Simulation summary

[PBE] Cd2CrGe2 (No. 44) (remark: doubtful: it includes the strain energy of another functional's geometry): formation energy per atom = 0.39 eV atom⁻¹
[PBE] W3MoC4 (Amm2), +1.5% uniaxial strain along [100]: unit-cell edge length a = 2.966 Å, length of lattice vector b = 5.673 Å, lattice constant c = 10.07 Å, ρ = 13.64 g/cc, average nearest-neighbor distance = 2.201 Å, smallest first-neighbour distance of tungsten = 2.197 Å
[PBE] lutetium tantalate (No. 115): cell volume per atom = 11.5 Å3/atom [experiment: LuTaO4 (P2/c): volume 11.92 Å³/atom (diffraction)]
[PBE] SbVTe4, sheet, +3% uniaxial strain in its plane, at right angles to a shortest lattice vector, other dimensions held: net magnetization = 0.17 μB/atom